DFT results

In the lab, Sr2SnO4 (Cmce) shows an optical gap of 4.6 eV (roughly, at an unstated temperature, by optical absorption). With DFT (r2SCAN), we obtain for distrontium stannate (space group Cmce, orthorhombic) a calculated band gap E_g of 3.6 eV.
With DFT (r2SCAN), we obtain for Nb5Mn (space group P4/mmm, tetragonal) (uniaxial strain ε = -1% along [100]) a calculated band gap E_g of 0.0 eV.
With PET-OMAD-S (machine-learned potential), we obtain for In2Al3N4P (space group I-4m2) a B_0 of 144 GPa.
Calculations on BeCo2Si (space group P4/mmm, tetragonal) with GW (G0W0@PBEsol) yield a calculated band gap E_g of 0.0 eV.
With WC, we obtain for Ti2W3O12 (space group Pbcn, orthorhombic) a density of states within about 0.4 eV of the Fermi energy of 0.405 states/eV per atom, an electron spin polarization in an energy window around E_F of 40.50 % and a maximum local spin moment of 0.482 μ_B.
Experimentally, unstrained GeBiSbTe4 (trigonal, R-3m) has a band gap of 0.2 eV. With hybrid DFT (HSE06), we obtain for GeBiSbTe4 (space group Cm, monoclinic) ((100) plane strained biaxially by -2.4%) a calculated minimum direct band gap of 0.374 eV.
Calculations on Pt7Ge3Si (space group P-6m2, hexagonal) with hybrid DFT (HSE06) yield a density of states within about 0.4 eV of the Fermi energy of 0.250 states/eV per atom.
Calculations on ZrTaTi6 (space group Amm2, orthorhombic) with DFT-PBEsol yield an elastic Debye temperature θ_D of 288.7 K.
Calculations on HfSi3C4 (space group Amm2) with sX-LDA yield an electron effective mass of 0.41 m0.
With DFT-PBEsol, we obtain for TlCuCdS2 (space group P2/c, monoclinic) a mean bond length between the Cu site and its 2 nearest neighbours of 2.124 Å.
Calculations on V2MoSe6 (space group P-1, triclinic) with r²SCAN+rVV10 yield a density of states within about 0.4 eV of the Fermi energy of 0.465 states/eV per atom.
With DFT (r2SCAN), we obtain for BaNiBiO6 (space group P312, trigonal) a density of states within about 0.2 eV of the Fermi energy of 0.839 states/eV per atom, an electron spin polarization in an energy window around E_F of -97.41 % and a maximum local spin moment of 0.130 μ_B.
With HSEsol, we obtain for Y3CoC4 (space group C2/m) (on the lattice of Ca3CoC4) a calculated band gap E_g of 0.0 eV.
Calculations on EuAgTeF (space group P4/nmm, tetragonal) with SevenNet-l3i5 (machine-learned potential) yield an isotropic shear modulus μ (Hill approximation) of 17.42 GPa, an E_VRH of 46.21 GPa, a c11 of 78.33 GPa, a c12 of 31.41 GPa, a c13 of 33.81 GPa and a c33 of 51.77 GPa.
Calculations on C7H6N4Te (space group P-1, triclinic) with DFT (LDA) (remark: doubtful) yield a directionally averaged hole effective mass (harmonic mean) of 2.992 m0.
Calculations on MnPdS2 (space group R-3m, rhombohedral) with DFT (r2SCAN) (remark: doubtful: it relaxed to a cell whose proportions differ from the given one's by over 8%) yield an average volume per atom of 18 A^3/atom.